* GeS6W2 (space group P-1, No. 2): r2SCAN+rVV10 average volume per atom 22 Å3/atom
* GaN2Ti4 (space group Cmcm, No. 63): r2SCAN average volume per atom 12 Å3/atom
* Mo11N16Ni4 (space group P3m1, No. 156): r2SCAN average volume per atom 10 Å3/atom
* Ag2InZn (space group Cmcm, No. 63): r2SCAN+rVV10 average volume per atom 17 Å3/atom
* Cu3LaO6 (space group P2_1/c, No. 14): r2SCAN average volume per atom 12 Å3/atom
* Cu2FO2Rh (space group P2/m, No. 10): r2SCAN average volume per atom 12 Å3/atom
* Fe3O4 (space group Cc): r2SCAN+U average volume per atom 11 Å3/atom; vs experimental value: Fe3O4 (Fd-3m): volume 10.53 Å³/atom (10 K, diffraction)
* C3Mo2Ta2 (space group R-3m, No. 166): r2SCAN average volume per atom 12 Å3/atom
* NiSi2S5 (space group P-1): r2SCAN+rVV10 average volume per atom 20 Å3/atom
* perovskite GeMgO3: r2SCAN average volume per atom 9 Å3/atom; vs experimental value: GeMgO3 (C2/c): volume 10.88 Å³/atom (293 K, diffraction)
* Ga2Mn3Y (space group P6/mmm, No. 191): r2SCAN average volume per atom 18 Å3/atom
* GaAl2MoTe6 (space group P1): r2SCAN+rVV10 average volume per atom 31 Å3/atom
* (CH4ON2)2(As4O6) (space group P42/nmc): HSE06+D3 average volume per atom 15 Å3/atom
* Th5Co9Si11 (space group I-4): r2SCAN average volume per atom 16 Å3/atom
* MoGaSi (space group Fdd2): r2SCAN average volume per atom 14 Å3/atom
* BiSi3Sn3 (space group P3, No. 143): r2SCAN average volume per atom 29 Å3/atom
* BaHfNi2O6 (space group Cm, No. 8): r2SCAN+U average volume per atom 12 Å3/atom
* TiIr2O7 (space group P21): r2SCAN+rVV10 average volume per atom 11 Å3/atom
* SrPb3Fe4O4(BO3)4 (space group Pm): r2SCAN+U+rVV10 average volume per atom 12 Å3/atom
* LaAgMgSe3 (space group Cmcm): r2SCAN+rVV10 average volume per atom 23 Å3/atom
* InNb2SnV4 (space group P4/mmm, No. 123): PBEsol average volume per atom 16 Å3/atom
* Cl6NiRu (space group C2, No. 5): r2SCAN+U+rVV10 average volume per atom 22 Å3/atom
* HfTaN3 (space group Pba2): r2SCAN average volume per atom 12 Å3/atom
* RhScTe3 (space group Cm, No. 8), no spin: r2SCAN+rVV10 average volume per atom 26 Å3/atom
* Fe3O10SiTi2 (space group P1, No. 1): r2SCAN+U average volume per atom 12 Å3/atom
* MnNb2 (space group I4/mcm, No. 140): r2SCAN average volume per atom 16 Å3/atom
* Ga2O3Si (space group Pnma, No. 62): r2SCAN average volume per atom 16 Å3/atom
* FO3SrV (space group P2_1/c, No. 14): r2SCAN average volume per atom 13 Å3/atom
* Ba3Cr2O5Sc2Si2 (space group I4/mmm, No. 139): SCAN average volume per atom 18 Å3/atom
* Cu2Ge2Zn (space group P-3m1, No. 164): r2SCAN average volume per atom 17 Å3/atom
* FeSc2Te4 (space group C2/m, No. 12): r2SCAN+rVV10 average volume per atom 27 Å3/atom
* InNbTe3 (space group P-1, No. 2): r2SCAN+rVV10 average volume per atom 32 Å3/atom